DFT results

We ran PBEsol on Nb<sub>5</sub>CN<sub>4</sub> in R-3m (pressure: 20 GPa) and found that its volume is 10 Å³/atom. We ran GFN1-xTB (tight binding) on cubic MgTi<sub>2</sub>O<sub>4</sub> ((001) biaxial strain, ε<sub>∥</sub> = -2.4%, ε<sub>⊥</sub> = 0) and found that its theoretical band gap is 0.0 eV. When VRuSi in P-62m is calculated with vdW-DF-C09 (remark: doubtful: it includes the strain energy of another functional's geometry), the energy of formation is -0.5 eV/atom. We ran PBE on α-quartz SiO<sub>2</sub> ([0001] axis strained uniaxially by +2%) and found that its lattice constant a is 5.018 Å, its lattice constant c is 5.628 Å, its density is 2.439 g/cm³, its mean distance to the nearest neighbour is 1.626 Å, its shortest distance from O to its first shell of neighbours is 1.626 Å and its longest distance from O to its first shell of neighbours is 1.629 Å. When unstrained SiO2 (P3221) is measured, a = 4.916, c = 5.405 Å (diffraction). When unstrained SiO2 (quartz, P3121) is measured, the density is 2.6 g/cm³ (293 K). We ran PET-OMat-S (machine-learned potential) on Sc2AlN3 in Immm and found that its volume is 11 Å³/atom. We ran PBE on trigonal Te in P3121 and found that its theoretical smallest direct gap is 0.180 eV. As measured, it has a band gap of 0.33 eV (hexagonal). We ran PBE on TiN and found that its volume is 10 Å³/atom. In the lab, it shows a volume of 9.51 Å³/atom (diffraction). When TiO<sub>2</sub> in Pnma (+1.5% [100]/[010] shear strain) is calculated with PBEsol+U, the hole mass (harmonic mean over directions) is 2.972 m_e. Experimentally, unstrained TiO2 (anatase, I41/amd) has a hole mass of 0.8 m_e. When NaLiNb<sub>2</sub>O<sub>6</sub> in R3 (ε<sub>biax</sub> = +0.75% in the (11-20) plane) is calculated with optB88-vdW, the theoretical band gap is 3.2 eV. We ran PBE on Nb<sub>3</sub>FeAl<sub>2</sub>C in Fd-3m and found that its net moment is 0.0 μB/atom. We ran PBE on Cs<sub>2</sub>AgAuI<sub>3</sub>Cl<sub>3</sub> in Amm2 (Amm2 ordered phase, 67% dissimilar pairs) (remark: doubtful) and found that its mean electron mass is 0.53 m_e. We ran mBJ on CaMnC2O6 in R-3 and found that its net moment is 0.5 μB/atom. When AgGeN in P6<sub>3</sub>mc is calculated with PBE, the density of states within about 0.2 eV of the Fermi level is 0.050 states/eV per atom. When 19H-SiC (ε<sub>biax</sub> = +1% in the (10-10) plane) is calculated with r²SCAN, the mean electron mass is 0.40 m_e. Experimentally, unstrained SiC (phase not stated) has an electron mass of 0.6 m_e (mean value). When K<sub>2</sub>BaMgP<sub>2</sub>O<sub>8</sub> in P-3m1 (ε<sub>biax</sub> = -1.5% in the (0001) plane) is calculated with r²SCAN, the volume is 13 Å³/atom. We ran PBEsol on a freestanding sheet of InS (in-plane strain: +0.75%, biaxial) and found that its energy relative to the unstrained cell is 0.818 meV/atom and its mean in-plane stress, positive in tension is 0.590 N/m.